DFT results

crystal  space group  system  theory  computed band gap [eV]  expt.
Ba2 O1 Te1  P3m1, trigonal  at 1.5 GPa  HSE06@PBE  1.82  Ba2 O1 Te1 (P4/nmm) at ambient pressure: band gap 2.93 eV (single crystal, optical absorption edge)
Cu1 Mn1 P1  P-62m, hexagonal  -  PBE  0.00  -